compound & symmetry & case & theory & result & measured \\
\hline
tetragonal Y$_4$AsTe$_3$(100) surface & I4/mmm & 12.0-Å-thick slab & DFT-PBEsol & N(E) within ~0.2 eV of E$_F$ 0.518 states/eV per atom & - \\
cubic TiV$_2$Mo & F$\bar{4}$3m & Ag at the Mo position, 25% Ag-doped & AM05 & N(E) within ~0.4 eV of E$_F$ 1.323 states/eV per atom & - \\
monoclinic Zr$_6$N$_5$O & C2/m & - & DFT-r2SCAN & length of lattice vector a 5.625 Å; b lattice parameter 9.753 Å; c-axis length 5.617 Å; D$_{calc}$ 7.242 g/cm3; mean nearest-neighbour (NN) spacing 2.252 Å; conventional unit-cell parameter β 109.5 degrees & - \\
triclinic Li$_3$VOF$_5$ & P1 & - & DFT-r2SCAN & length of lattice vector a 4.933 Å; b lattice parameter 4.940 Å; c-axis length 5.152 Å & - \\
tetragonal Ti$_3$Ru$_2$Cu & P4/mmm & - & DFT-r2SCAN & length of lattice vector a 3.068 Å; c-axis length 9.195 Å; D$_{calc}$ 7.855 g/cm3; mean nearest-neighbour (NN) spacing 2.649 Å; mean separation ⟨d⟩ between copper and its 8 closest neighbors 2.660 Å & - \\
monoclinic Ag$_2$Al & Cm & neutral Ag vacancy (site 1 of 4), supercell size: 36 atoms & r2SCAN+SOC & N(E) within ~0.4 eV of E$_F$ 0.268 states/eV per atom & - \\
rhombohedral MnIn$_2$SnO$_6$ & R3 & neutral H at an interstitial site, supercell size: 40 atoms & DFT-PBEsol & largest displacement of a host atom 0.218 Å & - \\
scheelite-type potassium pertechnetate & I4$_1$/a & - & DFT-PBEsol & average volume per atom 17 Å3/atom & volume 16.99 Å³/atom (diffraction) \\